First-principles data

According to PBEsol, BaSrPdO₃ (Imm2, No. 44) has a density ρ of 6.526 g cm⁻³, a mean nearest-neighbor separation of 2.204 angstrom, a unit cell dimension a of 3.703 angstrom, a lattice parameter b of 4.015 angstrom, a lattice parameter c of 12.99 angstrom and a mean distance d_avg of the 4 nearest atoms from the Pd site of 2.034 angstrom.
At the PET-OMat-S (machine-learned potential) level, Ba₂MgTe₃ (P6̄, No. 174) (remark: without LO-TO splitting) shows a highest-frequency Γ mode without LO–TO splitting of 278 1/cm.
According to LDA, CaF2-type NiSi₂ has a near-Fermi-level density of states (DOS, window half-width ≈ 0.2 eV) of 0.295 states/eV per atom and a mean Fermi velocity ⟨vF⟩ of 6.779 10⁵ m/s.
At the HSE06+D3(BJ) level, AgAu₃O₂ (R3̄m, No. 166) shows a calculated minimum vertical band gap of 2.104 eV.
According to LDA, GeSiN₂O (Cm, No. 8) (-1% uniaxial strain along [100]) (remark: doubtful) has a directional harmonic mean hole mass ⟨1/mh*⟩⁻¹ of 2.946 m0.
According to optB86b-vdW, Zr₂FeAu₃ (R3̄m, No. 166) (remark: doubtful) has a near-Fermi-level density of states (DOS, window half-width ≈ 0.2 eV) of 1.043 states/eV per atom.
At the PBE level, Pb₂MgSeTe₂ (P3̄m1, No. 164) shows a θD from elastic constants of 192.5 K.
According to TPSS, NbV₂Si₆ (C222, No. 21) (at 6 GPa) has a near-Fermi-level density of states (DOS, window half-width ≈ 0.2 eV) of 0.472 states/eV per atom.
At the r2SCAN level, PbBiSbTe₄ (I4̄m2, No. 119) shows an atomic volume of 35.9 A^3/atom.
At the PBEsol level, dhcp La (P6₃/mmc, No. 194) (started as P63/mmc) shows a near-Fermi-level density of states (DOS, window half-width ≈ 0.2 eV) of 1.570 states/eV per atom, a G_VRH of 19.37 GPa, an isotropic Young's modulus in the Voigt–Reuss–Hill (VRH) scheme of 46.80 GPa, an elastic stiffness coefficient c11 of 55.90 GPa, an elastic stiffness coefficient c12 of 16.51 GPa and an elastic stiffness coefficient c13 of 8.19 GPa. As measured, it has a shear modulus of 14.9 GPa (dhcp) and a Young's modulus of 36.6 GPa (298 K).
At the PET-OMAD-S (machine-learned potential) level, ordered GaP₀.₁₂₅As₀.₇₅Sb₀.₁₂₅ (Pmm2, No. 25) (remark: without LO-TO splitting) shows a highest-frequency Γ mode without LO–TO splitting of 335 1/cm.
According to rev-vdW-DF2, 2H-MoTe2 (P63/mmc) (+1.5% uniaxial strain along [11-20]) has an atomic volume of 25.9 A^3/atom. Measurements on unstrained MoTe2 (P63/mmc) find a volume of 24.96 Å³/atom (diffraction).
At the r2SCAN level, Re2SeTe3 (P3m1) shows a near-Fermi-level density of states (DOS, window half-width ≈ 0.2 eV) of 0.458 states/eV per atom, a spin polarization around the Fermi energy of 65.69 % and a largest on-site spin moment of 1.027 μB.
At the r2SCAN level, Ag2MgHgAs2S6 (P1) (+0.75% uniaxial strain along [100]) shows a total energy per atom referenced to zero strain of 0.198 meV/atom and a uniaxial stress (+ tensile, − compressive) of 0.416 GPa.
According to rigid-ion Morse (force field), ordered Mg₀.₈Zn₀.₂O (I4/m, No. 87) (-2% biaxial strain in the (001) plane) has an atomic volume of 9.2 A^3/atom.
At the PBE level, cubic perovskite SrMoO₃ (on the lattice of BaMoO3) shows a compression modulus of 145 GPa.
At the SevenNet-l3i5 (machine-learned potential) level, ordered Mg₀.₂Cd₀.₆Zn₀.₂Te (Cm, No. 8) (+2% biaxial strain in the (001) plane) shows a total energy per atom referenced to zero strain of 3.856 meV/atom and an average in-plane normal stress (+ tensile, − compressive) of 0.885 GPa.
At the SCAN level, TiRuCo2Si8 (P2/m) (at 4 GPa) shows a near-Fermi-level density of states (DOS, window half-width ≈ 0.4 eV) of 0.318 states/eV per atom.
According to LDA, WMoS4 (P-6m2) (+0.5% biaxial strain in the (0001) plane) has a directional harmonic mean hole mass ⟨1/mh*⟩⁻¹ of 0.650 m0.
At the r2SCAN level, a 2D form of Bi₂Te₃ (+1% biaxial strain in its plane) shows an E_vac − E_VBM of 5.64 eV.
At the PBE level, MnNi₂O₃ (P3̄m1, No. 164) shows a heat of formation of -0.79 eV/atom.
According to GFN1-xTB (tight binding), ordered Ge₀.₂₅Si₀.₇₅ (C2/m, No. 12) (-1.5% uniaxial strain along [100]) has a total energy per atom referenced to zero strain of 2.087 meV/atom and a uniaxial stress (+ tensile, − compressive) of -1.980 GPa.
At the PBEsol level, MgLaInO₄ (I4mm, No. 107) shows an electron effective mass m* of 0.27 m0.
At the LDA level, rock-salt PbSe (Fm3̄m, No. 225) (remark: without LO-TO splitting) shows a highest-frequency Γ mode without LO–TO splitting of 50 1/cm. When it is measured, the zone-centre TO phonon is 44 cm⁻¹ (300 K).
According to PBE, Ni₃CuSnP₁₀ (R3m, No. 160) has a unit cell dimension a of 7.053 angstrom and a lattice parameter c of 17.67 angstrom.
According to PBEsol, Bi₂YLuO₆ (P3m1, No. 156) has an atomic volume of 14.0 A^3/atom.
According to EAM (force field), Ta2Ag (P-3m1) (remark: doubtful: it relaxed to a cell whose proportions differ from the given one's by over 8%) has an elastic stiffness coefficient c44 of 37.65 GPa, a Poisson's ratio (Hill) of 0.361, a longitudinal sound speed in the polycrystalline material of 4.005 km/s, a transverse elastic wave velocity in the polycrystal of 1.865 km/s and a θD from elastic constants of 237.6 K.
According to PET-OMat-S (machine-learned potential), wurtzite AlSb (P63mc) (-1.5% uniaxial strain along [0001]) has a frequency of the lowest Γ-point optical mode (negative values denote imaginary frequencies) of 47.63 1/cm.
At the optB86b-vdW level, CuZr (Cmcm, No. 63) (-3% biaxial strain in the (100) plane) shows a near-Fermi-level density of states (DOS, window half-width ≈ 0.2 eV) of 1.077 states/eV per atom and a mean Fermi velocity ⟨vF⟩ of 2.427 10⁵ m/s.
At the PBE+D3(BJ) level, AlCl₃ (C2/m, No. 12) (+1% biaxial strain in the (001) plane) shows a static relative permittivity of 5.6.
According to PW91, CaIn (Pm3̄m, No. 221) has an atomic volume of 29.2 A^3/atom.
At the PBE+U level, Tl₃MnF₆ (R3̄, No. 148) shows a magnetic moment of 0.40 μB/atom.